First-principles data

Within GGA-PBE, tetragonal Pb2HfNbO6 in P4/mmm, No. 123 (+2.25% biaxial strain in the (100) plane, other dimensions held) (remark: doubtful) is found to have a near-Fermi-level density of states (DOS, window half-width ≈ 0.2 eV) of 0.373 states/eV per atom.

trigonal Rh3Co7 in P3m1, No. 156 (+2% biaxial strain in the (0001) plane) was studied in GGA-PBEsol, where its out-of-plane strain normal to (0001) equals -1.235 %.

orthorhombic ordered W0.5Mo0.5N in Imm2, No. 44 (+0.8% biaxial strain in the (010) plane) was studied in r²SCAN, where its near-Fermi-level density of states (DOS, window half-width ≈ 0.2 eV) equals 0.406 states/eV per atom, its strain energy equals 2.158 meV/atom and its avg. in-plane stress (+ = tension) equals 4.471 GPa.

tetragonal AgBiTa2O7 in P4/mmm, No. 123 was studied in GGA-PBEsol, where its density equals 8.271 g/cm³, its mean distance to the closest neighbouring atom equals 2.097 Å, its unit cell dimension a equals 3.802 Å, its unit-cell edge length c equals 10.98 Å and its average distance from the Bi site to its 12 nearest neighbors equals 2.674 Å.

Within CHGNet 0.3.0 (machine-learned potential), B20 NiSi in P213, No. 198 (-1.2% biaxial strain in the (001) plane) is found to have a mean atomic volume of 11.5 Å^3/atom. Experiment gives unstrained NiSi (Pnma) a volume of 12.15 Å³/atom (diffraction).

Within PET-OMat-S (machine-learned potential), monoclinic Ni3Cd3Te4 in Pm, No. 6 (-1.6% biaxial strain in the (010) plane) is found to have a mean atomic volume of 23.4 Å^3/atom.

monoclinic ordered Zr0.5Ti0.5O2 in Cm, No. 8 (+2.4% biaxial strain in the (010) plane, other dimensions held) was studied in GGA-PBEsol, where its mean distance to the closest neighbouring atom equals 1.930 Å, its shortest Ti–X distance (X in the first shell) equals 1.800 Å and its maximum distance from Ti to its first-shell neighbors equals 2.361 Å.

Within GGA-PBE, an atomically thin sheet of SiPS3 is found to have an EA of 4.01 eV.